Simulation summary

We ran PET-OMat-S (machine-learned potential) on B3AlIn2N6 in P31m and found that its average volume per atom is 10 A^3/atom. We ran revPBE on hexagonal La<sub>2</sub>O<sub>3</sub> and found that its lowest zone-center optical phonon frequency (negative if imaginary) is 93.77 cm^-1, its ε<sub>∞</sub> (isotropic average) is 4.726, its long-wavelength refractive index n<sub>∞</sub> averaged over polarisation directions is 2.174 and its birefringence n<sub>∥</sub> − n<sub>⊥</sub> relative to the optic axis is -0.034. Experiment gives it an electronic permittivity of 4 (refractive index squared) and a refractive index of 1.89 (at 2000 nm). We ran WC on rutile-type NiF<sub>2</sub> and found that its average volume per atom is 11 A^3/atom. Measurements on it find a volume of 11.11 Å³/atom (diffraction). We ran r2SCAN on orthorhombic WB<sub>4</sub> in Immm, orthorhombic and found that its average volume per atom is 9 A^3/atom. Experiment gives WB4 (P63/mmc) a volume of 7.42 Å³/atom (diffraction). When zinc-blende FeN in F-43m, cubic (biaxially strained by -1.2% in the (001) plane) is calculated with PET-MAD-S 1.6 (machine-learned potential), the energy difference ΔE with respect to the unstrained lattice is 2.216 meV/atom and the mean biaxial stress (tension positive) is -3.394 GPa. When monoclinic Pt<sub>3</sub>IrGe<sub>2</sub>Si<sub>2</sub> in Pm, monoclinic (biaxially strained by +3% in the (001) plane) is calculated with PBE, the distance from platinum to the furthest atom in its first coordination sphere is 3.144 Å and the strain along the (001) plane normal is -2.856 %. We ran PBE on TmMn6Al6 in Immm and found that its cell length a is 5.106 Å, its lattice constant b is 8.485 Å and its lattice parameter c is 8.646 Å. When monoclinic FeAgNa<sub>2</sub>O<sub>3</sub> in P2<sub>1</sub>/c, monoclinic is calculated with r2SCAN, the max. atomic spin moment m<sub>s</sub> is 3.920 Bohr magnetons. We ran PBE on Mg2GeO4 in P-3m1 (+0.5% biaxial strain in the (0001) plane) and found that its energy difference ΔE with respect to the unstrained lattice is 0.247 meV/atom and its mean biaxial stress (tension positive) is 1.035 GPa. We ran PET-OMAD-S+D3(BJ) (machine-learned potential) on rock-salt BeS and found that its average volume per atom is 12 A^3/atom. We ran PBEsol on orthorhombic NiCoFe in Imm2, orthorhombic (biaxially strained by +3% in the (001) plane) and found that its magnetization M is 1.7 μB/atom. Measurements on unstrained Fe0.333Co0.333Ni0.333 (alloy, Fm-3m) find a saturation moment per atom of 1.702 μB (5 K, SQUID magnetometry). When orthorhombic NbScH<sub>2</sub> in Pmmm, orthorhombic (+1.6% uniaxial deformation along [100]) is calculated with MACE-MPA-0 (machine-learned potential), the lowest zone-center optical phonon frequency (negative if imaginary) is 118.3 cm^-1. When CsK3Hg4Sb4 in P2/m (+1.5% uniaxial strain along [100]) is calculated with PBE, the cell length a is 8.640 Å, the lattice constant b is 4.863 Å, the lattice parameter c is 10.91 Å, the ρ is 5.577 g cm⁻³, the ⟨d<sub>NN</sub>⟩ is 3.181 Å and the shortest Hg–neighbor distance in the first coordination shell is 2.819 Å. We ran LDA on orthorhombic HgPNI<sub>2</sub> in Amm2, orthorhombic (at p = 4 GPa) and found that its calculated min. direct gap is 0.665 eV. We ran GFN1-xTB (tight binding) on Ga4PAs2Sb in I-42m (remark: without LO-TO splitting) and found that its highest phonon wavenumber at q = 0 (without LO–TO splitting) is 301 cm^-1. We ran r2SCAN on ScGaO3 in R3c (remark: without LO-TO splitting) and found that its highest phonon wavenumber at q = 0 (without LO–TO splitting) is 664 cm^-1.